Computed values

| Formula | Space group | System | measured | Method | Remark | Result |
|---|---|---|---|---|---|---|
| (118)-oriented Ni7GaAs2 surface | I4/mmm | - | - | PET-MAD, on structures that it relaxed and DFT didn't | on (118), with the saddle 0.37 eV below the gas | barrier to splitting gaseous H2 by a learned potential, which relaxed the structures 0.00 eV |
| K2NaAlAs2 | Ibam | - | - | an optimally tuned hybrid with spin-orbit coupling | - | calculated band gap 2.42 eV |
| Pd13Te2 | P-1 | - | - | DFT (r2SCAN) | - | density 11.43 g/cm³; energy above competing phases 19 meV/atom; cohesive energy 4.00 eV/atom; states at Fermi level 0.65 per eV per atom |
| Ca2SnO4 | Pbam | - | - | DD-RSH-CAM with spin-orbit coupling | - | calculated excess of the least direct gap over the band gap by DD-RSH-CAM 0.19 eV |
| MnNi3 | Pm-3m | - | volume = 11.60 Å³/atom (diffraction) | a learned potential, at 300 K with vibrations, on a structure that the potential relaxed and DFT didn't | - | volume at 300 K with vibrations by a learned potential 11.43 Å³ per atom |
| Mg2Ga5 | I4/mmm | - | - | DFT (r2SCAN) | - | volume 18.5 Å³/atom |
| PdAl | P213 | (100) surface | - | DFT (r2SCAN) | - | surface energy 1.52 J/m2 |
| AuScS2 | R-3m | - | - | DFT (r2SCAN) | - | formation energy -1.39 eV/atom |
| Ga3Te4 | P-43m | - | - | r2SCAN+rVV10 | - | volume 31.0 Å³/atom |
| ScGe | Cmcm | - | - | DFT (r2SCAN) | - | formation energy -0.90 eV/atom |
| Y6FeSb2 | P-62m | - | - | r2SCAN+rVV10 | - | formation energy -0.64 eV/atom |
| CuIn2AsTe2 | I-4m2 | - | - | DFT (r2SCAN) | - | volume 29.7 Å³/atom |